First-principles data

PBE0 predicts that demicheleite-(Cl) (BiSCl) (remark: it relaxed far from the starting structure) has a calculated band gap of 3.40 eV. Experiment gives it a band gap of 1.89 eV (experimental value quoted from Springer Materials).
HSE06+D3 predicts that Li2Mo2O5(SeO3)2 [Pmn21] has a calculated band gap of 3.79 eV.
vdW-DF3-opt2 predicts that ordoñezite (ZnSb2O6) has a calculated band gap of 0.69 eV. In experiments on it, the band gap is 3.35 eV (powder, UV-vis diffuse reflectance).
PBE0 gives Cs2CdGe3Se8 [P212121] (on the r2SCAN+rVV10 structure) a calculated band gap of 3.07 eV. In the lab, it shows a band gap of 2.49 eV (orthorhombic).
r2SCANh gives TbN [Fm-3m, No. 225] (remark: 4f levels left out) a calculated band gap of 0.84 eV.
G0W0 from r2SCAN, plus r2SCAN's shift by spin-orbit coupling gives K2ReH9 [P-62m, No. 189] (structure relaxed at the r²SCAN level) a calculated band gap of 7.81 eV.
r2SCAN+D4 predicts that Si has a calculated band gap of 0.76 eV. Experimentally, Si (Fd-3m) has a band gap of 1.11 eV (diamond, 298 K).
DFT-HSE06 gives body-centered orthorhombic BeH2 a calculated band gap of 6.62 eV.
PBE0 gives Mn2ZnAs2 [P-3m1, No. 164] (structure relaxed at the r²SCAN level) a calculated band gap of 1.71 eV.
HSE06+D3 predicts that MnP-type IrSi has a calculated band gap of 0.00 eV.
DFT-HSE06 gives Rb2In2(Te4O10)(TeO3)2 [P-1, No. 2] (structure relaxed at the r²SCAN level) a calculated band gap of 4.29 eV.
HSE06+D3 gives enargite-type Cu3PS4 a calculated band gap of 2.49 eV.
HLE17 predicts that Cs2Hg3I8 [Cm, No. 8] (at the r2SCAN+rVV10 geometry) has a calculated band gap of 2.19 eV.
HSE06+D3 gives KAg2SbS4 [I-42m, No. 121] a calculated band gap of 1.34 eV.
PBE0 gives K2ZnSn2Se6 [P4/ncc] (on the r2SCAN+rVV10 structure) a calculated band gap of 3.17 eV. When K2ZnSn2Se6 (tetragonal) is measured, the band gap is 1.71 eV.
an optimally tuned hybrid with spin-orbit coupling predicts that stibnite Sb2S3 [Pnma, No. 62] (at the r2SCAN+rVV10 geometry) has a calculated band gap of 1.78 eV. Measurements on it find a band gap of 1.7 eV (antimonite).
G0W0 from PBE predicts that vacancy-ordered double perovskite Cs2TeBr6 [Fm-3m] (on the r2SCAN+rVV10 structure) has a calculated band gap of 3.26 eV. When Cs2TeBr6 (Fm-3m) is measured, the optical gap is 2.68 eV (powder, UV-visible absorption).
DFT-r2SCAN gives FePS3 [C2/m] a calculated band gap of 0.64 eV.
r2SCAN0 predicts that K2NiF4-type Ba2ZrS4 has a calculated band gap of 2.28 eV.
PBE0 predicts that TlAsSe2 [P21/c, No. 14] (remark: it relaxed far from the starting structure) has a calculated band gap of 2.43 eV.
G0W0 from r2SCAN gives spinel ZnGa2O4 (structure relaxed at the r²SCAN level) a calculated band gap of 4.97 eV.
DFT-PBEsol predicts that KCN [Pmmn, No. 59] has a calculated band gap of 5.03 eV.
HSEsol predicts that red bronze KMo3O9 [C2/m] has a calculated band gap of 1.15 eV.
HSE06+D3 gives Ca4PrO(BO3)3 [Cm, No. 8] (remark: 4f levels left out) a calculated band gap of 6.21 eV.
HSE06, corrected for spin-orbit coupling predicts that ErBiW2O9 [Pnma, No. 62] (remark: 4f levels left out) has a calculated band gap of 4.17 eV.
PBE0 predicts that Ba3Ta2Se9 [P21/c, No. 14] has a calculated band gap of 2.58 eV. In experiments on it, the band gap is 1.6 eV (monoclinic Ba3TM2Se9 type, powder, 298 K, UV-vis diffuse reflectance).
G0W0 from r2SCAN gives cubic Sc2O3 [Ia-3] (on the r2SCAN structure) a calculated band gap of 6.51 eV. As measured, it has an optical gap of 5.65 eV (polycrystal, Tauc analysis of the UV absorption edge).
CAM-B3LYP gives KAg2SbS3 [P-1, No. 2] (structure relaxed at the r²SCAN level) a calculated band gap of 5.29 eV.
DFT-HSE06 predicts that BeAl2O4 [Pnma] (on the r2SCAN structure) has a calculated band gap of 8.31 eV. Measurements on it find a band gap of 9.0 eV (chrysoberyl, single crystal).
r2SCAN0 predicts that orthorhombic Al2W3O12 has a calculated band gap of 7.39 eV.
an optimally tuned hybrid gives MgAl2O4 spinel (structure relaxed at the r²SCAN level) a calculated band gap of 8.98 eV.
r2SCANh predicts that full-Heusler Ru2VSi has a calculated band gap of 0.00 eV.